Simulation summary

formula	symmetry	case	theory	remark	result	observed
MoTaS2Se2	P3m1	-	vdW-DF-C09	doubtful: it includes the strain energy of another functional's geometry	formation enthalpy -0.98 eV/atom	-
trigonal ordered In0.5Al0.5N	P3m1, #156	with the lattice vectors of GaAlN2	PBEsol	-	minimum optical phonon frequency ω_min at the Γ point (imaginary modes negative) 112.9 cm-1; mean high-frequency relative permittivity 5.579; long-wavelength index of refraction (isotropic average) 2.362	-
orthorhombic BiIO2Sr	Cmcm, #63	-1.5% strain applied along the [100] axis	PBEsol	-	minimum optical phonon frequency ω_min at the Γ point (imaginary modes negative) 58.88 cm-1	-
monoclinic tungsten trioxide	P2_1/c, #14	(001) plane strained biaxially by +2%	HSE06@PBE	-	calculated E_gap 2.88 eV	unstrained WO3 (P21/c): band gap = 2.7 eV
hexagonal gallium antimonide	P6_3mc, #186	with the lattice vectors of InSb	PET-OMAD-S (machine-learned potential)	-	minimum optical phonon frequency ω_min at the Γ point (imaginary modes negative) 47.90 cm-1	-
WC-type niobium nitride	-	under biaxial strain of -4.5% in the (0001) plane, other dimensions fixed	RPBE	-	mean density of states in a window of roughly ±0.2 eV centred on EF 0.095 states/eV per atom; E(ε) − E(0) 117.7 meV atom⁻¹; average of the two in-plane principal stresses (tension taken as positive) -41.39 GPa	-
monoclinic ordered W0.25Mo0.75O3	Pm, #6	(001) plane strained biaxially by +1%	rev-vdW-DF2	-	longest Mo–neighbour distance in the first coordination sphere 2.170 angstrom; εzz (z normal to the (001) plane) -1.549 %	-
tetragonal ordered Ba0.5Sr0.5TiO3	P4/mmm, #123	-	PBEsol	-	density 5.654 g cm⁻³; mean nearest-neighbour distance 2.121 angstrom; cell parameter a 3.941 angstrom; lattice constant c 7.878 angstrom; average distance from the Sr site to its 12 nearest neighbors 2.755 angstrom	-
orthorhombic As2Cu3Eu2P2	Ibam, #72	-	PBE+U	-	formation enthalpy -0.58 eV/atom	-
W2S3Se	P3m1	+0.5% biaxial strain in the (0001) plane	GFN1-xTB (tight binding)	-	mean atomic volume 17.6 Å3/atom	-
tetragonal ordered GaP0.75As0.25	P-4m2, #115	(001) plane strained biaxially by -0.8%	LDA	-	mean atomic volume 20.0 Å3/atom	-
4H-CdI2	P63mc	-	LDA	-	mean atomic volume 33.3 Å3/atom	CdI2 (P3m1): volume = 35.47 Å³/atom (diffraction)
Ag2VAsO6	P-1	-	PBE+U	-	formation enthalpy -1.51 eV/atom	-
rhombohedral ordered HfGe0.75Sn0.25	R3m, #160	-	SCAN	-	mean density of states in a window of roughly ±0.2 eV centred on EF 0.401 states/eV per atom	-
monoclinic CN2NbZr2	Cm, #8	ordered, space group Cm, 44% unlike pairs	PBEsol	-	formation enthalpy -1.05 eV/atom	-
hexagonal copper gallium sulfide	P6_3/mmc, #194	-	LDA	-	compression modulus 83 GPa	CuGaS2 (gallite, I-42d): bulk modulus = 96 GPa (isothermal, static compression)
trigonal Br6CdGe2	P-3m1, #164	-	LDA	doubtful	hole effective mass (harmonic mean over directions) 1.569 m_0	-
beta-silicon nitride	P6_3/m, #176	(0001) plane strained biaxially by +0.75%	PBE+D3	-	E(ε) − E(0) 2.003 meV atom⁻¹; average of the two in-plane principal stresses (tension taken as positive) 4.024 GPa	-
trigonal S3SeSnZr	P3m1, #156	-	GLLB-SC	-	calculated Eg (direct) 2.131 eV	-
tetragonal O2PbZn	P4mm, #99	-	LDA	-	formation enthalpy -1.19 eV/atom	-
cubic O3PbV	Pm-3m, #221	-	HSE06	-	largest on-site spin moment 1.156 μ_B	-
rhombohedral ordered Na0.5Li0.5Cl0.5Br0.5	R3m, #160	1.5 GPa	HSE06@PBE	-	calculated E_gap 5.77 eV	-
rhombohedral C2MoZr	R-3m, #166	-	SCAN	-	mean density of states in a window of roughly ±0.2 eV centred on EF 0.300 states/eV per atom; Fermi-surface average of vF 5.264 10⁵ m/s	-
tetragonal ordered CsSn0.5Ge0.5Br3	P4/m, #83	-	MACE-MPA-0 (machine-learned potential)	-	modulus of rigidity (Hill average) 11.22 GPa; E_VRH 28.53 GPa; elastic stiffness constant C11 34.75 GPa; elastic stiffness constant C12 18.38 GPa; elastic stiffness constant C13 8.96 GPa; elastic stiffness constant C33 45.01 GPa	-